First-principles data

With DFT-r2SCAN, we obtain for L21 InAu2Hf a lowest optical phonon frequency at Γ (imaginary shown as negative) of 84.03 cm⁻¹, an electron-phonon coupling strength λ of 0.490 and an average distance an electron travels between collisions at 300 K of 7.233 nm.
Calculations on AgMnInTe3 (space group P1) (-1.5% biaxial strain in the (100) plane) with DFT-r2SCAN yield a volume per atom of 32.8 Å³/atom.
Calculations on rocksalt ScN ([111] axis strained uniaxially by +1.5%) with PET-MAD-S 1.6 (machine-learned potential) (remark: without LO-TO splitting) yield a highest optical phonon frequency at Γ of 354 cm⁻¹. In experiments on ScN (Fm-3m), the highest zone-centre phonon is 340.7 cm⁻¹ (film, spectroscopic ellipsometry).
With DFT-PBEsol, we obtain for ZnCaN (space group No. 131) an elastic stiffness coefficient c33 of 108.6 GPa, an elastic stiffness coefficient c44 of 41.05 GPa, an isotropically averaged Drude plasma energy of 5.126 eV, an unscreened plasma energy in the basal plane of 5.931 eV, a c-axis Drude plasma frequency of 2.912 eV and a (ρλ)_avg over directions of 12.02 10⁻¹⁶ Ω m².